Simulation summary

Q: What does HISS give for AgGaSnSe4 in I-4?
A: The theoretical electronic band gap is 2.23 eV.
Experiment gives AgGaSnSe4 (tetragonal) a band gap of 1.7 eV.

Q: What does r2SCAN+rVV10+SOC give for the Rh-Pt-Zn compound RhPt2Zn in C2/m, monoclinic?
A: The theoretical electronic band gap is 0.00 eV.

Q: What does LAK give for barium lanthanum copper oxide (BaLaCuO4) in I4mm, tetragonal (under biaxial strain of +2% in the (001) plane)?
A: The theoretical electronic band gap is 0.00 eV.

Task: estimate the r2SCAN+D3(BJ) result for HfSSe in P3m1, trigonal.
Answer: theoretical electronic band gap 0.66 eV

Q: What does AM05 give for the Zr-Ti-Cu-In compound ZrTi2CuIn2 in I4/mmm, tetragonal?
A: The theoretical electronic band gap is 0.00 eV.

Q: What does HISS give for RbCsHOCl in P1, triclinic (under biaxial strain of +0.75% in the (001) plane)?
A: The theoretical electronic band gap is 5.50 eV.

Task: estimate the HSE12s result for Ge3Si5 in R3m, rhombohedral (ε = +1.6% along [0001], all other strain components zero).
Answer: theoretical electronic band gap 0.91 eV

Task: estimate the r2SCAN result for titanium copper aluminum nitride (Ti4CuAlN2) in P-6m2, hexagonal.
Answer: theoretical electronic band gap 0.00 eV

Task: estimate the HSE06 result for the V-Ta-Nb compound VTaNb in I4mm, tetragonal.
Answer: theoretical electronic band gap 0.00 eV

Task: estimate the TPSSh result for VCu3Se3Te in R3m, rhombohedral (lattice parameters set to Cu3VS3Te values).
Answer: theoretical electronic band gap 1.29 eV

Q: What does HSE06 give for full-Heusler SnPd2Sc?
A: The theoretical electronic band gap is 0.00 eV.
In experiments on SnPd2Sc (Fm-3m), the band gap is 0 eV (a metal, no gap).

Q: What does HSE06+D3 give for ZrHf2SSe5 in Cm, monoclinic (under biaxial strain of +2% in the (001) plane)?
A: The theoretical electronic band gap is 1.41 eV.